BaBi (space group P63/mmc) | MACE-MPA-0 (machine-learned potential) | G_Hill: 13.54 GPa | Hill-averaged Young's modulus: 34.44 GPa | C11: 45.68 GPa | C12: 24.95 GPa | C13: 10.65 GPa | C33: 44.53 GPa
orthorhombic NbZr2TiN2 (space group Amm2, no. 38) | PET-OMat-S (machine-learned potential) | cell volume per atom: 14.7 Å3/atom
trigonal Fe2In3 (space group P-3m1, no. 164) | hybrid DFT (HSE06) | DOS near E_F (about ±0.2 eV): 0.186 states/eV per atom | spin polarisation near the Fermi level: -6.38 % | largest local spin magnetic moment μ_spin: 2.799 Bohr magnetons
orthorhombic Ti2MoGe2Si4 (space group C222, no. 21), +1.5% (100) biaxial strain | hybrid DFT (HSE06) | DOS near E_F (about ±0.2 eV): 0.227 states/eV per atom
4Hc-TaSe2 (space group P63mc), +1% biaxial strain in the (0001) plane | sX-LDA | DOS near E_F (about ±0.4 eV): 0.606 states/eV per atom
orthorhombic Ir2Pb (space group Pnma, no. 62), constrained to the Ir2Sn lattice | hybrid DFT (HSE06) | DOS near E_F (about ±0.4 eV): 0.338 states/eV per atom
SnMgSSe, two-dimensional (2D) nanosheet | DFT-PBEsol | frequency of the lowest Γ-point optical mode (negative values denote imaginary frequencies): 31.47 cm⁻¹
cubic LiYNiSn (space group F-43m, no. 216) | DFT (r2SCAN) | formation energy: -0.63 eV atom⁻¹
rhombohedral Fe3Ni5 (space group R-3m, no. 166) | DFT-PBEsol | polycrystalline transverse sound velocity: 3.298 km s⁻¹ | Debye temperature from elastic constants: 498.2 K
rhombohedral Sn7SSe5Te (space group R3m, no. 160) | DFT (r2SCAN) | formation energy: -0.38 eV atom⁻¹
orthorhombic Ti3MoCo2Si3 (space group Amm2, no. 38), -2% (001) biaxial strain | DFT (r2SCAN) | cell volume per atom: 13.1 Å3/atom
YPt2Ge2 (space group I4/mmm) | r2SCAN-L (remark: doubtful: it includes the strain energy of another functional's geometry) | formation energy: -0.76 eV atom⁻¹
tetragonal V2RhCo (space group P4/mmm, no. 123) | PET-OMat-S (machine-learned potential) | bulk modulus: 210 GPa
Lu2CN2O2 (space group P63/mmc) | DFT (r2SCAN) | cell volume per atom: 13.2 Å3/atom
C6H5IN2 (space group P-1) | PET-MAD-S 1.6+D3(BJ) (machine-learned potential) | bulk modulus: 12 GPa
hcp Ta (space group P63/mmc) | DFT (LDA) | DOS near E_F (about ±0.2 eV): 1.221 states/eV per atom | Fermi velocity averaged over the Fermi surface: 5.149 10⁵ m/s | ΔE relative to Pm-3n: 244.2 meV per atom
Ge3SSe3Te2 (space group P3m1), -1.2% biaxial strain in the (0001) plane | HSE06+D3(BJ) | calculated E_g: 0.00 eV
orthorhombic Cd8SSe2Te5 (space group Pmm2, no. 25) | hybrid DFT (HSE06) | lattice parameter along the a axis: 4.508 Å | unit-cell parameter b: 18.06 Å | lattice parameter c: 6.355 Å | density: 5.542 g/cc | mean distance to the closest neighbouring atom: 2.710 Å
HgGaCl4 (space group P-1), +2.4% uniaxial strain along [100] | HSE06+D3 | cell volume per atom: 29.8 Å3/atom
cubic SF6 (space group Im-3m, no. 229), pressurized to 6 GPa | rev-vdW-DF2 | cell volume per atom: 11.3 Å3/atom; vs experiment: SF6 (C2/m) at ambient pressure: volume = 12.64 Å³/atom (diffraction)
Cs2NaScCl6 double perovskite, +2% (001) biaxial strain | HSE06+BSE | binding energy of the first direct exciton: 1.902 eV | photon energy of the first optically allowed exciton resonance: 4.104 eV | index of refraction at 589 nm (excitons included): 1.826
monoclinic SnPt4S10 (space group C2/m, no. 12) | TM (remark: doubtful: it includes the strain energy of another functional's geometry) | formation energy: -0.44 eV atom⁻¹
La4CuO7 (space group C2/m), at 10 GPa | DFT (r2SCAN) | lattice parameter along the a axis: 13.15 Å | unit-cell parameter b: 3.981 Å | lattice parameter c: 8.916 Å | density: 7.159 g/cc | mean distance to the closest neighbouring atom: 2.163 Å | minimum distance from La to its nearest neighbors: 2.241 Å
triclinic Na8Mo2N4SO3 (space group P1, no. 1), pressurized to 5 GPa | hybrid DFT (HSE06) | calculated min. direct gap: 3.720 eV